When Nd2InGa (P4/mmm) is calculated with PBEsol+SOC, the net magnetic moment μ is 1.83 μ_B/atom. When Tl4RuO4 (C2/m) is calculated with DFT-r2SCAN, the net magnetic moment μ is 0.22 μ_B/atom. We ran DFT-HSE06 on Co4NiPt4Cu (Cm) (at 6 GPa) and found that its net magnetic moment μ is 1.02 μ_B/atom. When Co2NiSn (P4/mmm) is calculated with DFT (LDA), the net magnetic moment μ is 0.49 μ_B/atom. When MnPd6In (Cmmm) is calculated with DFT-r2SCAN, the net magnetic moment μ is 0.63 μ_B/atom. We ran DFT-r2SCAN on Pt4NiCd (P4/mmm) (remark: doubtful: the run may have ended in a false, metastable or unconverged electronic or spin state) and found that its net magnetic moment μ is 0.00 μ_B/atom. When MnIrCoSn (F-43m) ([110] axis strained uniaxially by -2%) is calculated with DFT-r2SCAN, the net magnetic moment μ is 1.27 μ_B/atom. We ran v2-sregTM on VSn3Se8 (P-3m1) and found that its net magnetic moment μ is 0.11 μ_B/atom. As measured, LaMn7O12 (C2/m) has a net moment of 0.2 μB/atom (a remanent moment, at a low temperature, by magnetisation measurements, on a polycrystal). When cubic quadruple perovskite LaMn7O12 is calculated with DFT-HSE06, the net magnetic moment μ is 1.40 μ_B/atom. We ran WC on NbMoRuCo (F-43m) and found that its net magnetic moment μ is 0.28 μ_B/atom. When Fe5CoPt4 (Cmmm) is calculated with DFT-r2SCAN, the net magnetic moment μ is 1.84 μ_B/atom. We ran PBEsol+D3(BJ) on C4H12Cl2CuN20 (P4nc) and found that its net magnetic moment μ is 0.03 μ_B/atom. When MnZnGa4O8 (F-43m) (-2% (111) biaxial strain) is calculated with DFT-HSE06, the net magnetic moment μ is 0.36 μ_B/atom. We ran HSE12s on ZrMnZn3Hg (R3m) ([0001] axis strained uniaxially by +2.4%) and found that its net magnetic moment μ is 0.59 μ_B/atom. We ran HISS on Fe2Pt3Ni2 (I4mm) and found that its net magnetic moment μ is 1.32 μ_B/atom. We ran DFT-r2SCAN on Co2ScO6 (P-31m) (on the lattice of Co2BiO6) and found that its net magnetic moment μ is 0.33 μ_B/atom.